Calculated properties

CuMoFe2Pt4 (P4/mmm) (+0.75% biaxial strain parallel to (001)) was studied in HSE, where its calculated band gap equals 0.00 eV. Ru2CoNiAl4 (P4mm) was studied in HSE12, where its cell volume per atom equals 12.3 Å^3/atom. Within GGA-PBEsol, Lu6O3N2 (C2/m) is found to have a cell volume per atom of 14.0 Å^3/atom. RhPdAs (P4/nmm) (under uniaxial strain of +0.8% in the [100] direction) was studied in HSE, where its density of states N(E) averaged over approximately E_F ± 0.2 eV equals 0.128 states/eV per atom, its energy difference ΔE with respect to the unstrained lattice equals 0.447 meV per atom and its uniaxial stress (tension positive) equals 1.178 GPa. Pb3Hg2S4Te (R3m) (under 6 GPa) was studied in r²SCAN, where its cell volume per atom equals 23.7 Å^3/atom. YbCd2P2 (P-3m1) was studied in r²SCAN, where its C44 equals 37.62 GPa, its Poisson's ratio ν_H in the Hill approximation equals 0.254, its longitudinal sound speed in the polycrystalline material equals 4.085 km s⁻¹, its polycrystalline shear wave velocity equals 2.345 km s⁻¹ and its Debye temperature from elastic constants equals 277.5 K. As7PS12 (Pm) (lattice fixed to that of Sb7PS12) was studied in B3LYP, where its calculated smallest valence-to-conduction band gap at the same k-point equals 1.864 eV. RuCo2Ni (Cm) (+1.5% biaxial strain parallel to (010)) was studied in PBEsol+DMFT, where its calculated band gap equals 0.00 eV. Within PET-OMAD-S (machine-learned potential), TaNi3 (Pmmn) is found to have a cell volume per atom of 11.9 Å^3/atom. As measured, it has a volume of 12.34 Å³/atom (diffraction). SnSTe (P3m1) was studied in LAK (remark: doubtful: it includes the strain energy of another functional's geometry), where its formation energy equals -0.15 eV per atom. Zr4Ag3Pt5Sn4 (P-43m) was studied in PET-OMat-S (machine-learned potential), where its formation energy equals -0.54 eV per atom. Ba2Mg2Sb3 (C2/m) (under uniaxial strain of +0.5% in the [001] direction) was studied in r²SCAN, where its cell volume per atom equals 34.7 Å^3/atom. PdAu2In (P3m1) (-2.25% uniaxial deformation along [11-20], cell otherwise fixed) was studied in LDA, where its calculated band gap equals 0.00 eV. Within r²SCAN, GdCdAsO (P4/nmm) (-0.8% biaxial strain parallel to (001)) is found to have a magnetization M of 1.75 Bohr magnetons per atom. Ta8Co2AlGa (P422) (-3% biaxial strain parallel to (001), zero out-of-plane strain) was studied in HSE, where its density of states N(E) averaged over approximately E_F ± 0.4 eV equals 0.546 states/eV per atom, its energy difference ΔE with respect to the unstrained lattice equals 50.45 meV per atom and its average in-plane stress (tensile positive) equals -17.53 GPa. Co4Pd5 (I4/mmm) was studied in SevenNet-0 (machine-learned potential), where its C44 equals 90.67 GPa, its Poisson's ratio ν_H in the Hill approximation equals 0.343, its longitudinal sound speed in the polycrystalline material equals 4.707 km s⁻¹, its polycrystalline shear wave velocity equals 2.303 km s⁻¹ and its Debye temperature from elastic constants equals 321.3 K. Au4InSn2Sb (I4/mmm) was studied in r²SCAN+rVV10, where its cell volume per atom equals 22.6 Å^3/atom. Hf4Pt4TlInSb2 (I-4) was studied in HSE, where its density equals 13.45 g/cm³, its average nearest-neighbor distance ⟨d_NN⟩ equals 2.725 angstrom, its unit cell dimension a equals 6.324 angstrom, its cell parameter along the c axis equals 12.70 angstrom and its ⟨d_NN⟩ (Tl site, 4-fold coordination) equals 2.804 angstrom. Within r²SCAN+rVV10, Fe2Ru2Pt4Ni5 (Cm) is found to have a density of states N(E) averaged over approximately E_F ± 0.4 eV of 0.870 states/eV per atom, a spin polarization around the Fermi energy of -32.56 % and a highest spin moment of any atom of 3.309 μ_B. Within vdW-DF2, CdGa4Sb4S (R3m) (+2.4% uniaxial strain along [11-20]) is found to have a cell volume per atom of 32.5 Å^3/atom. FeCo3Ni3 (R3m) was studied in SevenNet-0 (machine-learned potential), where its frequency of the lowest Γ-point optical mode (negative values denote imaginary frequencies) equals 46.69 cm-1. V4ZnC2As (P-6m2) was studied in GGA-PBEsol, where its C33 equals 295.4 GPa, its C44 equals 139.3 GPa, its Poisson's ratio ν_H in the Hill approximation equals 0.233, its longitudinal sound speed in the polycrystalline material equals 7.306 km s⁻¹, its polycrystalline shear wave velocity equals 4.308 km s⁻¹ and its Debye temperature from elastic constants equals 627.9 K. Within GGA-PBEsol, SnSeO (P31) is found to have a cell volume per atom of 24.5 Å^3/atom. Within rev-vdW-DF2, CrAu2 (I4/mmm) is found to have a magnetization M of 0.00 Bohr magnetons per atom. Ti6Fe5Al (Immm) was studied in MS-PBEl (remark: doubtful: it includes the strain energy of another functional's geometry), where its formation energy equals -0.38 eV per atom. Within HSE12s, Sr2HfNbS6 (P4/mmm) is found to have a calculated band gap of 0.00 eV. Al3Ga3P2As4 (P3m1) was studied in r²SCAN, where its electron effective mass equals 0.32 m₀. SnPbSi6C4Ge4 (Amm2) was studied in r²SCAN, where its formation energy equals 0.36 eV per atom. Mg14Si5O24 (Pbam) (+1% biaxial strain parallel to (001)) was studied in GGA-PBEsol (remark: without LO-TO splitting), where its highest phonon wavenumber at q = 0 (without LO–TO splitting) equals 1004 cm-1. C4H4Cl2HgN2O (P21/c) (under 1.5 GPa) was studied in r²SCAN+D3(BJ), where its electron effective mass equals 1.81 m₀. SrLaAg2Si2 (Pmma) was studied in TM (remark: doubtful: it includes the strain energy of another functional's geometry), where its formation energy equals -0.43 eV per atom. Within GGA-PBEsol, InGaN2 (R-3m) (remark: without LO-TO splitting) is found to have a highest phonon wavenumber at q = 0 (without LO–TO splitting) of 561 cm-1.